Computed values

| Formula | Space group | Case | experiment | Method | Remark | Result |
|---|---|---|---|---|---|---|
| MoRu<sub>2</sub>W<sub>3</sub> | Amm2 | - | - | PBEsol | - | DOS within ~0.2 eV of E<sub>F</sub> 0.820 states/eV per atom |
| MnCuCd2 | P4/mmm | +1.2% biaxial strain in the (001) plane | - | PBE | - | DOS within ~0.2 eV of E<sub>F</sub> 0.632 states/eV per atom; spin polarisation near the Fermi level -53.07 %; largest on-site spin moment 3.722 μ_B; mean in-plane stress σ<sub>∥</sub> (positive = tensile) 0.425 GPa |
| B2 CoTi | Pm-3m | -0.75% uniaxial strain along [111] | - | PBE | doubtful | DOS within ~0.2 eV of E<sub>F</sub> 1.430 states/eV per atom; mean Fermi velocity ⟨v<sub>F</sub>⟩ 3.094 10⁵ m/s; ΔE vs. the undeformed cell 0.359 meV/atom; uniaxial normal stress (compression negative) -1.228 GPa |
| NiSnAs2 | R3m | +2% uniaxial strain along [11-20] | - | PBE | - | DOS within ~0.2 eV of E<sub>F</sub> 0.640 states/eV per atom; mean Fermi velocity ⟨v<sub>F</sub>⟩ 5.081 10⁵ m/s; ΔE vs. the undeformed cell 1.466 meV/atom; uniaxial normal stress (compression negative) 0.928 GPa |
| AlP<sub>3</sub>Sb<sub>2</sub> | P-6m2 | - | - | PBEsol | - | DOS within ~0.2 eV of E<sub>F</sub> 0.300 states/eV per atom |
| HfPtTe<sub>4</sub> | P2/m | - | - | PBE+D3(BJ) | - | DOS within ~0.2 eV of E<sub>F</sub> 0.379 states/eV per atom |
| AlCu<sub>3</sub> | Pmmn | -3% biaxial strain in the (001) plane | - | WC | - | DOS within ~0.2 eV of E<sub>F</sub> 0.282 states/eV per atom |
| D022 niobium trialuminide | I4/mmm | +3.6% uniaxial strain along [001] | - | revPBE | - | DOS within ~0.2 eV of E<sub>F</sub> 0.144 states/eV per atom |
| CCr<sub>2</sub>N | R-3m | spins ferromagnetic | - | r2SCAN | - | DOS within ~0.2 eV of E<sub>F</sub> 0.528 states/eV per atom; mean Fermi velocity ⟨v<sub>F</sub>⟩ 3.079 10⁵ m/s; spin polarisation near the Fermi level 70.42 %; largest on-site spin moment 2.426 μ_B |
| NbSeTe | P-6m2 | +0.75% shear strain between [11-20] and [0001] | - | PBE+D3(BJ) | - | DOS within ~0.2 eV of E<sub>F</sub> 1.071 states/eV per atom; ΔE vs. the undeformed cell 0.045 meV/atom; shearing stress 0.086 GPa |
| fcc aluminum | - | +2% biaxial strain in the (001) plane | - | r2SCAN | - | DOS within ~0.2 eV of E<sub>F</sub> 0.362 states/eV per atom; mean Fermi velocity ⟨v<sub>F</sub>⟩ 15.54 10⁵ m/s; mean in-plane stress σ<sub>∥</sub> (positive = tensile) 3.813 GPa |
| AlPSe<sub>3</sub> | R-3 | on the lattice of FePSe3 | - | LDA | - | DOS within ~0.2 eV of E<sub>F</sub> 0.312 states/eV per atom |
| AlGaNP | Pmm2 | - | - | PBE | doubtful | DOS within ~0.2 eV of E<sub>F</sub> 0.040 states/eV per atom |
| Ru4N3 | I4/mmm | - | - | PBE | - | DOS within ~0.2 eV of E<sub>F</sub> 1.085 states/eV per atom |
| Zr2InS3 | P-3m1 | - | - | PBEsol | - | DOS within ~0.2 eV of E<sub>F</sub> 0.479 states/eV per atom |
| Br<sub>3</sub>Cl<sub>3</sub>Hf<sub>2</sub> | Cm | - | - | optB88-vdW | - | DOS within ~0.2 eV of E<sub>F</sub> 0.670 states/eV per atom |
| NbS<sub>4</sub>W | Cm | +2.4% biaxial strain in the (100) plane, other dimensions held | - | GFN1-xTB (tight binding) | - | DOS within ~0.2 eV of E<sub>F</sub> 0.836 states/eV per atom; ΔE vs. the undeformed cell 11.36 meV/atom; mean in-plane stress σ<sub>∥</sub> (positive = tensile) 3.986 GPa |
| N<sub>2</sub>NbZr | P4/mmm | - | - | PBEsol | - | DOS within ~0.2 eV of E<sub>F</sub> 0.423 states/eV per atom; mean Fermi velocity ⟨v<sub>F</sub>⟩ 8.824 10⁵ m/s |
| rock-salt SnSb | Fm-3m | - | - | PBE | doubtful: the k-mesh, or the interpolation on it, may be too coarse | DOS within ~0.2 eV of E<sub>F</sub> 0.471 states/eV per atom; mean Fermi velocity ⟨v<sub>F</sub>⟩ 13.08 10⁵ m/s |
| C<sub>4</sub>NbTa<sub>3</sub> | R-3m | +3% biaxial strain in the (0001) plane | - | PBE | - | DOS within ~0.2 eV of E<sub>F</sub> 0.342 states/eV per atom |
| TiW<sub>4</sub> | C2/m | -1.5% uniaxial strain along [010] | - | PBE | - | DOS within ~0.2 eV of E<sub>F</sub> 0.624 states/eV per atom; ΔE vs. the undeformed cell 3.270 meV/atom; uniaxial normal stress (compression negative) -4.283 GPa |
| NiPt<sub>2</sub>RuSi<sub>2</sub> | R-3m | at 20 GPa | - | optB86b-vdW | - | DOS within ~0.2 eV of E<sub>F</sub> 0.791 states/eV per atom |
| ζ-C<sub>3</sub>Nb<sub>4</sub> | - | -1.5% uniaxial strain along [11-20], other dimensions held | - | PBEsol | - | DOS within ~0.2 eV of E<sub>F</sub> 0.374 states/eV per atom; ΔE vs. the undeformed cell 4.241 meV/atom; uniaxial normal stress (compression negative) -7.279 GPa |
| rutile-type copper(II) fluoride | P4<sub>2</sub>/mnm | - | CuF2 (P21/c): ordered moment 0.75 μB (for Cu, at 1.9 K, by neutron diffraction, on a powder) | LAK | - | DOS within ~0.2 eV of E<sub>F</sub> 0.488 states/eV per atom; spin polarisation near the Fermi level -100 %; largest on-site spin moment 0.774 μ_B |
| Ru4Ir | P-3m1 | - | - | PBE | - | DOS within ~0.2 eV of E<sub>F</sub> 0.840 states/eV per atom |
| HfMoN<sub>4</sub>Ti<sub>2</sub> | P3m1 | at 3 GPa | - | PBEsol | - | DOS within ~0.2 eV of E<sub>F</sub> 0.557 states/eV per atom |
| Hf<sub>7</sub>V | P-6m2 | +2% biaxial strain in the (0001) plane, other dimensions held | - | PBEsol | doubtful: the average over energy may be far from the value at the Fermi level itself, and can even change the other way | DOS within ~0.2 eV of E<sub>F</sub> 1.236 states/eV per atom |
| Ru<sub>2</sub>TiW | P4/mmm | - | - | PBE | - | DOS within ~0.2 eV of E<sub>F</sub> 0.685 states/eV per atom; mean Fermi velocity ⟨v<sub>F</sub>⟩ 4.756 10⁵ m/s |
| NbWO4 | Cm | - | - | PBE | - | DOS within ~0.2 eV of E<sub>F</sub> 0.339 states/eV per atom |
| CoFe | P-6m2 | - | - | PBEsol | doubtful | DOS within ~0.2 eV of E<sub>F</sub> 1.811 states/eV per atom; mean Fermi velocity ⟨v<sub>F</sub>⟩ 2.418 10⁵ m/s |
| PbSi<sub>5</sub>Sn<sub>2</sub> | Pm | +1.2% biaxial strain in the (001) plane | - | PBEsol | - | DOS within ~0.2 eV of E<sub>F</sub> 0.035 states/eV per atom |
| LiMo<sub>3</sub>S<sub>6</sub> | P-3m1 | at 3 GPa | - | r2SCAN | - | DOS within ~0.2 eV of E<sub>F</sub> 0.511 states/eV per atom |